Zn$_4$Cd$_3$S$_5$Se$_2$ (R3m, rhombohedral), with the lattice vectors of Mg$_3$Zn$_4$S$_5$Se$_2$
functional: HSE06
calculated VBM–CBM gap: 1.82 eV

Cd3HgSeS3 (Imm2)
functional: Stillinger-Weber (force field)
polycrystalline transverse sound velocity: 2.434 km/s
Debye temperature Θ$_D$ from the average sound velocity: 273.3 K

VRbCs$_2$OF$_5$ (I4mm, tetragonal)
functional: PBEsol
calculated VBM–CBM gap: 0.83 eV

Fe$_5$Co$_2$Ni intermetallic (I4/mmm, tetragonal), +2% (001) biaxial strain, out-of-plane dimension fixed
functional: BEEF-vdW
magnetic moment per atom: 2.20 Bohr magnetons per atom

SbPS (P4/nmm, tetragonal)
functional: rVV10
frequency of the lowest Γ-point optical mode (negative values denote imaginary frequencies): -338.0 cm⁻¹

MnK$_2$Cl$_4$Br$_2$ (I4/mmm, tetragonal), uniaxial ε_[001] = +2.4%, ε$_⊥$ = 0
functional: GW (G0W0@r2SCAN)
calculated VBM–CBM gap: 2.85 eV

strontium iridium germanide (SrIrGe$_3$) (I4mm, tetragonal), [110] axis strained uniaxially by +0.75%
functional: r2SCAN
N(E) within ~0.2 eV of E$_F$: 0.324 states/eV per atom
elastic strain energy: 0.346 meV/atom
uniaxial tensile stress (negative in compression): 0.794 GPa

A15 Ti$_3$Sb
functional: LAK
N(E) within ~0.2 eV of E$_F$: 1.601 states/eV per atom

BTl3Al3Sb7 (R3m)
functional: SevenNet-l3i5 (machine-learned potential)
B$_0$: 41 GPa

Tl$_4$F$_3$Br (Pmmm, orthorhombic)
functional: LDA
calculated VBM–CBM gap: 1.49 eV

C$_8$H$_6$N$_2$O$_2$Te$_4$ (P$\bar{1}$, triclinic), at a pressure of 2 GPa
functional: LDA
N(E) within ~0.4 eV of E$_F$: 0.072 states/eV per atom

RuPd$_5$ intermetallic (C2/m, monoclinic), uniaxial ε_[100] = +1.6%, ε$_⊥$ = 0
functional: r2SCAN
average distance from each atom to its closest neighbor: 2.722 Å
shortest Pd–X distance (X in the first shell): 2.682 Å
maximum first-shell bond length around palladium: 2.816 Å

Zr$_2$HfS$_5$Te (P1, triclinic), ordered, space group P1, 67% unlike pairs
functional: HSE06+D3
lattice parameter a: 6.400 Å
cell length b: 6.399 Å
unit-cell edge length c: 7.316 Å
density ρ: 4.803 g cm⁻³
average distance from each atom to its closest neighbor: 2.575 Å

TaW$_7$ intermetallic (C2/m, monoclinic), uniaxial ε_[100] = +1.6%, ε$_⊥$ = 0
functional: PBEsol
N(E) within ~0.2 eV of E$_F$: 0.394 states/eV per atom
elastic strain energy: 5.797 meV/atom
uniaxial tensile stress (negative in compression): 7.308 GPa

TaPt2S2Se4 (P3m1), +2% uniaxial strain along [11-20], other dimensions held
functional: rev-vdW-DF2
N(E) within ~0.2 eV of E$_F$: 0.293 states/eV per atom
elastic strain energy: 3.605 meV/atom
uniaxial tensile stress (negative in compression): 2.743 GPa

ZrSe$_3$ (zirconium triselenide) (P2$_1$/m, monoclinic), +2.25% shear deformation between [010] and [100]
functional: GFN1-xTB (tight binding)
remark: doubtful: it relaxed to a cell whose proportions differ from the given one's by over 8%
calculated VBM–CBM gap: 0.00 eV
experimental value: unstrained ZrSe3 (ZrSe3 type, P21/m): optical gap = 1.25 eV

AgBC$_4$N$_4$ (silver tetracyanoborate) (P$\bar{4}$3m, cubic), at a pressure of 3 GPa
functional: B1WC
calculated VBM–CBM gap: 5.72 eV

NbCo2NiSi5 (P3m1)
functional: MACE-MPA-0 (machine-learned potential)
remark: without LO-TO splitting
highest Γ-point phonon frequency: 346 cm⁻¹

VTiCSi (P$\bar{3}$m1, trigonal)
functional: HSE12s
remark: without LO-TO splitting
highest Γ-point phonon frequency: 702 cm⁻¹

zirconium tantalum gallium carbide (ZrTaGaC) (P3m1, trigonal)
functional: PBEsol
atomic volume: 15.1 Å^3/atom

TiSe$_2$ (titanium diselenide) (P6$_3$/mmc, hexagonal)
functional: rev-vdW-DF2
B$_0$: 40 GPa

Ru5Ge (Cmmm), +3% shear strain between [001] and [100]
functional: optPBE-vdW
N(E) within ~0.2 eV of E$_F$: 1.105 states/eV per atom

Hf3Zr3AgSb2 (P-62m)
functional: PBEsol
formation energy per atom: -0.45 eV per atom

LiIBr2 (R-3m)
functional: PBEsol
remark: doubtful
static dielectric constant κ: 12.3

ordered In$_{0.6}$Al$_{0.4}$P (R3m, rhombohedral), -3% equibiaxial strain in (11$\bar{2}$0)
functional: PBEsol
calculated minimum direct band gap: 1.191 eV
experimental value: In0.6Al0.4P (alloy, P63mc): band gap = 2.23 eV (nanostructure, 300 K, photoluminescence)

Ag$_2$MgBaP$_2$O$_8$ (P$\bar{3}$, trigonal)
functional: PBEsol
average electron effective mass: 0.42 m0

BiAsS$_3$ (R3m, rhombohedral)
functional: r2SCAN+D4
remark: doubtful
directional harmonic mean hole mass ⟨1/m$_h$*⟩⁻¹: 0.589 m0

NaFeH3 (P63/mmc), spins 90° spiral
functional: AM05
remark: doubtful
energy referenced to the calculation started from parallel spins: 136.4 meV per Fe atom

mercury cadmium telluride (HgCd$_6$Te$_7$) (I$\bar{4}$m2, tetragonal)
functional: Stillinger-Weber (force field)
frequency of the lowest Γ-point optical mode (negative values denote imaginary frequencies): 27.22 cm⁻¹

Li3BiO4 (I-43m), on the lattice of Li3NbO4
functional: SevenNet-0 (machine-learned potential)
polycrystalline longitudinal sound velocity: 5.127 km/s
polycrystalline transverse sound velocity: 2.601 km/s
Debye temperature Θ$_D$ from the average sound velocity: 407.0 K

CrZn$_{12}$ intermetallic (Im$\bar{3}$, cubic)
functional: r2SCAN
remark: not the ground state; doubtful
B$_0$: 80 GPa

Ba$_2$AlNbO$_6$ (barium aluminum niobate) (Fm$\bar{3}$m, cubic), +2% equibiaxial strain in (111)
functional: SevenNet-l3i5+D3(BJ) (machine-learned potential)
atomic volume: 13.3 Å^3/atom